First-principles data

* BaMg2SeS2 in Immm: hybrid DFT (HSE06) calculated band gap 2.7 eV
* Ta2Sn2S7Se in P3m1, -1.5% uniaxial strain along [11-20]: r²SCAN+D3(BJ) calculated band gap 0.0 eV
* W3VCN in Imm2, -1.5% biaxial strain in the (010) plane: rev-vdW-DF2 calculated band gap 0.0 eV
* SnSiO4 in Cmmm: hybrid DFT (HSE06) calculated band gap 4.1 eV
* Li2CdGeSe2Te2 in Fmm2: HSE12s calculated band gap 1.4 eV
* MgCd2ZnSe4 in R3m: DFT (PBEsol) calculated band gap 0.8 eV
* In3AlP2Sb2 in Pmm2, no. 25: vdW-DF-C09 (remark: doubtful: the gap is so narrow that the bands may be crossed or inverted) calculated band gap 0.1 eV
* RbSrCO3F in P-6m2, no. 187, same cell size and shape as KSrCO3F: PBEsol+D3 calculated band gap 4.3 eV
* Ga3AlN4 in R3m, no. 160, +1.6% [11-20] uniaxial strain, lateral dimensions fixed: r²SCAN+rVV10 calculated band gap 2.5 eV; vs observed: Al0.25Ga0.75N (alloy): optical gap = 4.2 eV (film, nanostructure, 10 K, approximate absorption edge, waveguide layer in GaN quantum dot heterostructure, photoluminescence excitation)
* MgCd2WN4 in I-42m, no. 121, same cell size and shape as MgZn2WN4: SOGGA calculated band gap 1.9 eV
* PbCdSnS3 in P3m1, no. 156, biaxial ε_∥ = +1.5%, (0001) plane: hybrid DFT (HSE06) calculated band gap 0.9 eV
* Ag4S3O3 in P1, no. 1, biaxial ε_∥ = +2%, (100) plane: hybrid DFT (HSE06) calculated band gap 0.8 eV
* Tl2Au2Se3S in Amm2, no. 38, under uniaxial strain of +1.2% in the [010] direction: hybrid DFT (HSE06) (remark: doubtful) calculated band gap 0.4 eV
* MgSeO4 in I-4, no. 82, +1.5% (001) biaxial strain, out-of-plane dimension fixed: PBE0+SOC calculated band gap 7.0 eV
* TaRuRhAl in I-4m2, no. 119: hybrid DFT (HSE06) calculated band gap 0.0 eV
* PtSSe in P3m1, no. 156, pressurized to 2 GPa: r²SCAN+D3(BJ) calculated band gap 0.0 eV
* SrZn3 in R-3m, no. 166: hybrid DFT (HSE06) calculated band gap 0.0 eV
* ReMo2S3Se2Te in Cm, no. 8: rVV10 calculated band gap 0.0 eV
* SnMoS4 in Pm, no. 6: optB88-vdW calculated band gap 0.0 eV
* InGa2Al3Sb6 in P3m1, no. 156, biaxial ε_∥ = +2%, (11-20) plane: r²SCAN50 calculated band gap 2.5 eV
* cubic AlN in F-43m, no. 216, under +1.12% shear between [110] and [001]: evGW@r²SCAN calculated band gap 5.5 eV; vs observed: unstrained AlN (zincblende, F-43m): band gap = 5.34 eV
* CdI2-type NiO2, under uniaxial strain of +1.6% in the [1-100] direction: HSE06+D3 calculated band gap 2.5 eV
* BaWSe4 in I41/amd, +2% biaxial strain in the (001) plane, other dimensions held: hybrid DFT (HSE06) calculated band gap 1.8 eV
* SnPbSSe in Cm, no. 8: WC (remark: doubtful: the gap is so narrow that the bands may be crossed or inverted) calculated band gap 0.0 eV
* TaAu in Cmme, no. 67: hybrid DFT (HSE06) calculated band gap 0.0 eV
* LaLuNb2O8 in I-4, no. 82: HLE17 calculated band gap 3.5 eV
* SrMgCuGa in R3m, no. 160: HSE12 calculated band gap 0.0 eV
* TaMo2Pt in Ama2, no. 40: DFT (PBEsol) calculated band gap 0.0 eV
* CrB in Cmcm: MS-B86bl calculated band gap 0.0 eV; vs observed: band gap = 0 eV (orthorhombic, Bf type, metallic, no gap)
* MoSSe in Pnma, no. 62: GFN1-xTB (tight binding) (remark: doubtful: it relaxed to a cell whose proportions differ from the given one's by over 8%) calculated band gap 0.0 eV; vs observed: MoSSe (P3m1): band gap = 1.96 eV (film, 1 layer, 13 K, scanning tunnelling spectroscopy)
* Hf2Zr2O in P-3m1, no. 164: hybrid DFT (HSE06) calculated band gap 0.0 eV
* Ga5N3O3 in Pmm2: r²SCAN+D3(BJ) calculated band gap 2.2 eV